| Compound | Space group | Method | Volume [Å³/atom] | expt. |
|---|---|---|---|---|
| TiO₄Se | Pc | r²SCAN+rVV10 | 12.9 | - |
| Cu3SeS2 | Imm2 | r2SCAN | 18.1 | - |
| Sn2Sb2Se5 | P-3m1 | r2SCAN | 27.9 | - |
| κ-Ga2O3 | Pna21 | r2SCAN | 10.2 | Ga2O3 (C2/m): volume = 10.44 Å³/atom (273 K, diffraction) |
| NaAuO2 | C2/m | r2SCAN | 13.3 | - |
| Sc₂Ca₄O₅ | P3̄m1 | r2SCAN | 14.4 | - |
| Na4Al2TaNbO10 | Pm | PBE0 | 12.1 | - |
| Ba2CuBi | Fm-3m | r²SCAN+rVV10 | 35.3 | - |